Simulation summary

PBE predicts that Cu3 Pt1 (space group #123) has a N(E) within ~0.2 eV of E$_F$ of 0.339 states/eV per atom and a mean Fermi speed of 8.041 10⁵ m/s.

PBE+D3(BJ) predicts that titanium disulfide (space group #186) has a N(E) within ~0.2 eV of E$_F$ of 0.180 states/eV per atom, a Voigt–Reuss–Hill shear modulus of 25.45 GPa, an E$_{VRH}$ of 63.77 GPa, a C11 of 141.2 GPa, a C12 of 28.80 GPa and a C13 of 12.74 GPa.

PET-OMAD-S (machine-learned potential) gives Co1 Pd1 Si4 (space group #123) (+2.25% biaxial strain in the (001) plane, other dimensions held) a strain energy per atom of 13.30 meV atom⁻¹ and a ⟨σ$_∥$⟩ (tension positive) of 6.429 GPa.

PW91+U gives ordered Li$_2$Zr$_{0.5}$Ti$_{0.5}$SiO$_5$ (space group #99) (+2.4% biaxial strain in the (001) plane, other dimensions held) a direction-averaged hole mass m$_h$ (harmonic mean) of 1.578 m₀.

LDA predicts that Fe3 Zn1 (space group #225) (at 5 GPa) has a N(E) within ~0.2 eV of E$_F$ of 1.069 states/eV per atom, a mean Fermi speed of 1.960 10⁵ m/s, a near-E$_F$ spin polarization of -57.70 % and a maximum local spin moment of 2.243 Bohr magnetons.

r²SCAN+rVV10 predicts that ZnReN2 (space group P63/mmc) has a N(E) within ~0.2 eV of E$_F$ of 0.259 states/eV per atom.

rVV10 predicts that WMoSi4 (space group Cmme) (-2% biaxial strain in the (010) plane) has a N(E) within ~0.4 eV of E$_F$ of 0.131 states/eV per atom.

PET-OMat-S (machine-learned potential) gives CdCrMnO4 (space group C2/c) a bulk modulus K of 144 GPa.

r2SCAN predicts that 4H-zinc sulfide (started as P63mc (form 2)) has a ρ of 4.137 g/cm³, a mean NN distance of 2.333 angstrom, an a-axis lattice constant of 3.808 angstrom, a lattice parameter c of 12.46 angstrom and a smallest separation between any zinc atom and another atom of 2.332 angstrom. In the lab, ZnS (P63mc) shows a = 3.82, c = 12.48 Å (4H). In the lab, ZnS (wurtzite 2H, P63mc) shows a density of 4.09 g/cm³ (X-ray density).

PBEsol gives a sheet of Ga3TeS2 (+3% uniaxial strain in its plane, at right angles to a shortest lattice vector) an IP of 5.61 eV.

LDA predicts that HfSiCSn (space group P3m1) (on the lattice of GeSiCSn) has a calculated band gap E$_g$ of 0.00 eV.

r2SCAN predicts that C2 Si1 Ta1 (space group #6) (-1.5% uniaxial strain along [001]) has a V/N of 12.2 Å³ per atom.

PBE predicts that Cu1 Lu3 S3 Te2 (space group #189) (-3% biaxial strain in the (10-10) plane) has a direction-averaged hole mass m$_h$ (harmonic mean) of 0.564 m₀, a strain energy per atom of 7.616 meV atom⁻¹ and a ⟨σ$_∥$⟩ (tension positive) of -1.054 GPa.

PBEsol predicts that lead zirconate (space group #38) (+0.5% biaxial strain in the (010) plane) has an a-axis lattice constant of 4.138 angstrom, a unit cell dimension b of 5.840 angstrom, a lattice parameter c of 6.025 angstrom, a ρ of 7.900 g/cm³, a mean NN distance of 2.099 angstrom and a shortest O nearest-neighbour distance of 2.016 angstrom. When PbZrO3 (Amm2) is measured, a = 4.134, b = 5.89, c = 5.897 Å (diffraction, on the paper's own axes). When unstrained PbZrO3 (Pbam) is measured, the density is 8.3 g/cm³.

optB86b-vdW predicts that ThTc2Si2 (space group I4/mmm) (+1.6% biaxial strain in the (001) plane, other dimensions held) (remark: doubtful) has a strain energy per atom of 9.021 meV atom⁻¹.

AM05 gives Br2 Cl1 Cs1 Pb1 (space group #123) a lowest q = 0 optical phonon frequency ν$_{opt}$ (minus sign if imaginary) of -40.88 cm⁻¹.

PBEsol predicts that CaMgMn2Bi4 (space group Pmm2) (at 6 GPa) has a distance from Mg to its farthest first-shell neighbor of 3.301 angstrom and a volumetric strain of -10.54 %.

HSE06 predicts that rock-salt cesium iodide (-1.5% biaxial strain in the (001) plane) has a calculated minimum direct band gap of 5.074 eV. Measurements on unstrained CsI (Pm-3m) find an optical gap of 5.88 eV (9 K, three-photon spectroscopy).

GFN1-xTB (tight binding) predicts that ordered Sn$_{0.5}$Ge$_{0.25}$Si$_{0.25}$ (space group #156) (+1.5% biaxial strain in the (0001) plane) has a strain energy per atom of 4.141 meV atom⁻¹ and a ⟨σ$_∥$⟩ (tension positive) of 1.604 GPa.

LDA predicts that Bi1 Ga1 Pd3 S2 (space group #166) (+3% biaxial strain in the (10-10) plane) has a calculated band gap E$_g$ of 0.00 eV.

PBE predicts that Al1 Mg2 Tl1 (space group #216) has a N(E) within ~0.2 eV of E$_F$ of 0.419 states/eV per atom.

PBEsol gives a nanosheet of zirconium ditelluride a lowest q = 0 optical phonon frequency ν$_{opt}$ (minus sign if imaginary) of 98.19 cm⁻¹.

HSE06@PBE predicts that In3AlO6 (space group R3) (-1.6% uniaxial strain along [0001]) has a calculated minimum direct band gap of 3.249 eV.

GFN1-xTB (tight binding) gives Nb1 S7 Se1 W3 (space group #6) (-1% biaxial strain in the (001) plane) a V/N of 16.7 Å³ per atom.